| Formula | Symmetry | Case | Method | Average volume per atom [Å^3/atom] | lab value |
|---|---|---|---|---|---|
| hexagonal BaS | P6<sub>3</sub>/mmc | started as NiAs type | DFT-LDA | 31.0 | BaS (Fm-3m): volume = 32.58 Å³/atom (diffraction) |
| K4CuCrS4 | I222 | +1% biaxial strain in the (001) plane | PET-OMat-S (machine-learned potential) | 26.7 | - |
| orthorhombic SnO<sub>2</sub> | Fddd | - | r2SCAN meta-GGA | 23.0 | SnO2 (P42/mnm): volume = 11.97 Å³/atom (diffraction) |
| In2AsP | P3m1 | - | r2SCAN meta-GGA | 27.1 | - |